Simulation summary

| formula | symmetry | theory | volume per atom [Å³/atom] | experimental value |
|---|---|---|---|---|
| Nb₆Ti₂Zr | C2/m | r2SCAN | 18.4 | - |
| CoTi₃Te | P2₁/m | r2SCAN | 17.1 | - |
| MgSr₁₂Ba₃ | P4/mmm | r2SCAN | 55.8 | - |
| GaCuPtMg₃Y₃ | P-6 | r2SCAN | 21.8 | - |
| Na3Sc2AlO6 | C2/m | r2SCAN | 10.9 | - |
| Al₃Ir₂NiTi₂Sc | Amm2 | r2SCAN | 15.2 | - |
| MnBiCsSe₃ | Cmcm | r2SCAN+rVV10 | 31.3 | - |
| Zn₃Pd₄Ti | Pmma | r2SCAN | 14.3 | - |
| NbCaNa₂F₈ | I-4m2 | r2SCAN | 12.3 | - |
| Pt₃DyB | P4mm | r2SCAN | 15.8 | - |
| ZnCu₂Ni | I-4m2 | r2SCAN | 11.5 | ZnCu2Ni (P4/mmm): volume = 12.01 Å³/atom (diffraction) |
| MoW₆V₂ | P-3m1 | r2SCAN | 15.3 | - |
| Ni₄Zr₃Ge₂ | P-62m | r2SCAN | 15.2 | - |
| Zn₄AuAg₃ | I4/mmm | r2SCAN | 15.5 | - |
| TiRb₂Cl₄ | I4/mmm | r2SCAN+U+rVV10 | 29.2 | - |
| CaPtP₂O₈ | P-3 | r2SCAN | 11.5 | - |
| Mg₄Ca₅ | C2/m | r2SCAN | 32.9 | - |
| LaTa3O9 | C2/m | r2SCAN | 14.1 | LaTa3O9 (Pnma): volume = 12.11 Å³/atom (diffraction) |
| Sr2P7Br | P21/m | r2SCAN | 24.1 | - |
| InCo₄Ti₅ | P4/mmm | r2SCAN | 14.5 | - |
| Al₄Cu₄Sr | I4/m | r2SCAN | 17.7 | - |
| Bi₂La₃Ca | P-4m2 | r2SCAN+rVV10 | 34.1 | - |
| NiTa₄P | I422 | r2SCAN | 15.4 | - |
| SnMg₄Se₆ | Cc | r2SCAN+rVV10 | 26.6 | - |
| ScSi₃ | Cmcm | r2SCAN | 16.7 | - |
| NpO₅C | Imm2 | r2SCAN+rVV10 | 13.2 | - |
| CoGdKO₃ | Cmcm | r2SCAN+U | 16.6 | - |
| La2TaRh3As4 | P-4m2 | r2SCAN | 19.3 | - |
| CuBiLa₂Se₅ | Cmc2₁ | r2SCAN+rVV10 | 25.2 | - |
| CmRuCu | Imma | r2SCAN | 17.2 | - |
| CaSr₈P₆ | R-3 | r2SCAN+rVV10 | 29.7 | - |
| Ag₆Pd | R-3m | r2SCAN | 17.0 | - |